DFT results

According to GGA-PBEsol, AgGaHf2O6 (space group P4/mmm) has a volume of 13.0 Å³/atom.

At the GGA-PBE level, ordered Zr0.25Ti0.75O2 (space group Cm, no. 8) shows a volume of 12.4 Å³/atom.

In the lab, unstrained BPS4 (I222) shows a volume of 22.15 Å³/atom (diffraction). At the CHGNet 0.3.0+D3(BJ) (machine-learned potential) level, BPS4 (space group I222) (+1.2% biaxial strain in the (001) plane) (remark: doubtful: it relaxed to a cell whose proportions differ from the given one's by over 8%) shows a volume of 20.0 Å³/atom.

According to SevenNet-l3i5 (machine-learned potential), cadmium rhodium oxide (CdRh2O4) (space group Fd-3m, no. 227) has a volume of 12.7 Å³/atom.

When PdSi (Pnma) is measured, the volume is 14.65 Å³/atom (diffraction). At the GGA-PBEsol level, orthorhombic PdSi shows a volume of 14.5 Å³/atom.

According to CHGNet 0.3.0 (machine-learned potential), calcium lead titanium oxide (CaPbTi2O6) (space group Pmm2, no. 25) (-1.5% uniaxial strain parallel to [010]) has a volume of 13.6 Å³/atom.

Measurements on unstrained ZnS (16-layer polytype, P63mc) find a volume of 19.78 Å³/atom (diffraction). According to GGA-PBEsol, 18R-ZnS (-1% uniaxial strain parallel to [0001]) has a volume of 19.1 Å³/atom.

According to r²SCAN, tungsten molybdenum nitride (W2MoN3) (space group P-6m2, no. 187) has a volume of 10.2 Å³/atom.

Measurements on unstrained K2SiF6 (Fm-3m) find a volume of 14.99 Å³/atom (diffraction). According to PBE+D3, hieratite (K2SiF6) (+0.8% uniaxial strain parallel to [001]) has a volume of 15.0 Å³/atom.

At the GGA-PBEsol level, the Pd-Fe compound Pd3Fe (space group C2/m, no. 12) shows a volume of 14.0 Å³/atom.

According to MACE-MPA-0 (machine-learned potential), iron nickel boride (Fe2NiB3) (space group Cmcm, no. 63) ((001) plane strained biaxially by -1.5%) has a volume of 7.7 Å³/atom.

According to PBE+D3(BJ), HfS2 (space group P63mc) (remark: doubtful) has a volume of 21.8 Å³/atom.

At the PET-OMat-S (machine-learned potential) level, Ge3SSeTe (space group P3m1) shows a volume of 24.4 Å³/atom.

At the DFT-LDA level, mercury aluminum telluride (HgAl2Te4) (space group I-4, no. 82) (2 GPa) shows a volume of 28.9 Å³/atom.

At the PET-OMat-S (machine-learned potential) level, Ba2CuMoSe6 (space group I4/m) shows a volume of 26.7 Å³/atom.

In experiments on Si3N4 (P63/m), the volume is 10.42 Å³/atom (diffraction). At the GGA-PBE level, beta-Si3N4 shows a volume of 10.7 Å³/atom.

At the r²SCAN+rVV10 level, CrSe2 (space group P63/mmc) (-2% biaxial strain in the (0001) plane) shows a volume of 18.4 Å³/atom.

Experimentally, SiC (P3m1) has a volume of 10.35 Å³/atom (diffraction). At the PBE+D3 level, 21R-SiC (space group R3m) shows a volume of 10.5 Å³/atom.

According to GGA-PBEsol, ZrHfBaSrO6 (space group P4/mmm, no. 123) has a volume of 14.2 Å³/atom.

When SnO2 (P42/mnm) is measured, the volume is 11.91 Å³/atom (diffraction). According to r²SCAN, fluorite-type SnO2 (space group Fm-3m) has a volume of 10.9 Å³/atom.

Measurements on LaB6 (Pm-3m) at ambient pressure find a volume of 10.26 Å³/atom (diffraction). According to DFT-LDA, lanthanum boride (LaB6) (space group Pm-3m, no. 221) (6 GPa) has a volume of 9.6 Å³/atom.

According to GGA-PBEsol, Ti2NbMoS8 (space group C2/m) has a volume of 18.0 Å³/atom.

According to PET-OMAD-S (machine-learned potential), ZrSi2O6 (space group C2, no. 5) has a volume of 15.7 Å³/atom.

According to MACE-MPA-0 (machine-learned potential), ordered Sn0.5Si0.5O2 (space group C2, no. 5) has a volume of 19.6 Å³/atom.